First-principles data

We ran PBE on Co4 Ti1 W1 (F-43m) (+0.75% isotropic strain within the (111) plane) and found that its lattice parameter a is 6.640 angstrom, its density ρ is 10.61 g/cm³, its mean nearest-neighbour distance is 2.466 angstrom, its minimum distance from Ti to its nearest neighbors is 2.735 angstrom, its first-shell Ti bond distance (max.) is 2.878 angstrom and its strain perpendicular to the (111) plane is -0.526 %.
We ran PBEsol on Cs1 O8 P2 Sb1 (P-3) (+1.6% axial strain in the [0001] direction) and found that its m_e* is 1.04 m₀.
When zinc telluride (+0.5% isotropic strain within the (001) plane) is calculated with GW (G0W0@PBE), the calculated electronic band gap is 1.90 eV. Measurements on unstrained ZnTe (sphalerite, F-43m) find a band gap of 2.25 eV (at Γ).
When rutile germania (+1% isotropic strain within the (001) plane) is calculated with AM05, the atomic volume is 9.8 Å³ per atom. Experimentally, unstrained GeO2 (P42/mnm) has a volume of 9.22 Å³/atom (diffraction).
We ran PBEsol on Hf1 O6 Pb2 Zr1 (P4mm) (using the Pb2ZrTiO6 cell parameters) and found that its mean nearest-neighbour distance is 2.098 angstrom and its average distance from the Hf site to its 5 nearest neighbors is 2.007 angstrom.
We ran PBE on Mn1 Nb1 Sn2 (P21) (remark: doubtful: it includes the strain energy of another functional's geometry) and found that its formation energy is 0.06 eV per atom.
We ran MS2 on cubic perovskite PTO (input space group Pmmm, No. 47) and found that its formation energy is -2.33 eV per atom. Measurements on PbTiO3 (macedonite, P4mm) find a formation enthalpy of -1198.7 kJ/mol (298.15 K).
When Mo1 Nb1 W2 (P4mm) is calculated with PBEsol, the product of resistivity and electron mean free path in the ab plane is 7.995 10⁻¹⁶ Ω m² and the ρλ figure of merit for c-axis transport is 8.138 10⁻¹⁶ Ω m².